First-principles data

Na2H6PtO6 (#147) by MACE-MPA-0+D3(BJ) (machine-learned potential) => mean atomic volume 8.9 Å^3/atom; vs observed: volume 9.33 Å³/atom (diffraction)
SnCd4S5 (#139) by PET-OMat-S (machine-learned potential) => mean atomic volume 21.6 Å^3/atom
AgCoBa2N (#123) by r2SCAN => mean density of states in a window of roughly ±0.4 eV centred on EF 0.463 states/eV per atom
MgAgAsO4 (Cmcm) by HSE06 => ΔHf -1.53 eV atom⁻¹
GaAgGeSe4 (#82), -1.2% uniaxial strain along [100] by GW (G0W0@HSE06) => calculated band gap 2.52 eV; vs observed: unstrained Ag0.5Ga0.5Ge0.5Se2 (alloy, I-42d): band gap 1.86 eV
ordered Cs0.5Rb0.5KSe (#99) by DD-RSH-CAM => calculated lowest direct bandgap 3.893 eV
ordered Ti0.5Hf0.5S2 (#187) by r2SCAN+rVV10 (remark: doubtful: it includes the strain energy of another functional's geometry) => ΔHf -1.50 eV atom⁻¹
CdS (#160) by LDA => calculated band gap 0.90 eV; vs observed: CdS (phase not stated): band gap 2.43 eV (298 K, direct, bulk value)
Ga2InP2As (#119), at 1.5 GPa by HSE12 => calculated band gap 2.00 eV
MoLiNa2F6 (#225) by AM05 => maximum local spin moment 2.379 Bohr magnetons
ScPt2Ni (P4/mmm) by SCAN (remark: doubtful: it includes the strain energy of another functional's geometry) => ΔHf -1.04 eV atom⁻¹
AlBa2 (#139) by PET-MAD-S 1.6 (machine-learned potential) => ΔHf -0.13 eV atom⁻¹
VW2TaP4 (#187) by HSE06 => mean density of states in a window of roughly ±0.2 eV centred on EF 0.394 states/eV per atom
ZrCdK2O4 (#82) by PBEsol => calculated lowest direct bandgap 3.065 eV
Ti3Y (#194), on the lattice of YZr3 by HISS => mean density of states in a window of roughly ±0.2 eV centred on EF 0.886 states/eV per atom
Sc2Au2CuAg (I4/mmm) by BEEF-vdW => mean density of states in a window of roughly ±0.4 eV centred on EF 0.410 states/eV per atom
Ti5Ru (Cmmm), +1% uniaxial strain along [100] by TM => mean density of states in a window of roughly ±0.2 eV centred on EF 1.208 states/eV per atom
Y3MgC (#221), +3% uniaxial strain along [110] by HSE06 => mean density of states in a window of roughly ±0.2 eV centred on EF 0.900 states/eV per atom, E(ε) − E(0) 7.689 meV per atom, uniaxial stress (tension positive) 3.143 GPa
Bi2Ca4O (#139), +4.5% shear strain between [100] and [001] by r2SCAN => static dielectric constant ε0 34.0
SnSc2Te (#12) by rev-vdW-DF2 => mean density of states in a window of roughly ±0.4 eV centred on EF 0.328 states/eV per atom
Al2PSb (P3m1), +2% biaxial strain in the (0001) plane by PBEsol => E(ε) − E(0) 8.392 meV per atom, mean in-plane stress σ∥ (positive = tensile) 2.679 GPa
SnHfCu (#186), on the lattice of CuTiSn by r2SCAN => ρab (phonon-limited, 300 K) 62.96 μΩ·cm, c-axis electron-phonon resistivity at 300 K 14.41 μΩ·cm, λe-ph 0.307, mean free path of electrons at 300 K 8.558 nm
ordered Sc0.5Al0.5N (#123), +0.8% biaxial strain in the (001) plane by DD-r2SCANH => calculated band gap 1.86 eV
SnInS3 (#162) by evGW@r2SCAN => calculated band gap 1.38 eV